Calculated properties

* MgMnAu2 [Fm-3m], (110) surface, 6.8 Å film: hybrid DFT (HSE06) theoretical energy band gap 0.00 eV
* ordered In0.4Al0.6P0.6As0.4(010) surface [Cm, #8], 4.0-Å-thick slab: HISS+SOC theoretical energy band gap 2.90 eV
* HfPdSi2 [Pmc21], (010) surface, 20.9 Å film: DFT (PBEsol) theoretical energy band gap 0.00 eV
* barium zinc oxide (BaZnO2) [Cmcm, #63]: mBJ theoretical energy band gap 3.87 eV
* Si2CGe [C2], (100) surface, 17.2 Å film: DFT (r2SCAN) theoretical energy band gap 0.46 eV
* AlZnMg3(110) surface [C2/m, #12], 16.7-Å-thick slab: r²SCAN+D3(BJ) theoretical energy band gap 0.00 eV
* ordered CuAl0.75Ga0.25O2 [C2/m, #12]: WC theoretical energy band gap 1.70 eV [experimental value: CuAl0.75Ga0.25O2 (alloy, R-3m): band gap = 3.17 eV (optical absorption)]
* Pd2V(100) surface [Immm, #71], 12.1-Å-thick slab: DFT (r2SCAN) theoretical energy band gap 0.00 eV
* Sn2In2Mg5(001) surface [C2/m, #12], 12.4-Å-thick slab: hybrid DFT (HSE06) theoretical energy band gap 0.00 eV
* Ga2NbTa2(100) surface [P4/mbm, #127], 3.4-Å-thick slab: hybrid DFT (HSE06) theoretical energy band gap 0.00 eV
* BaCaZn2Sn2 [P-3m1]: hybrid DFT (HSE06) theoretical energy band gap 0.00 eV
* AlPd2Sr2(100) surface [Fdd2, #43], 10.2-Å-thick slab: optB88-vdW theoretical energy band gap 0.00 eV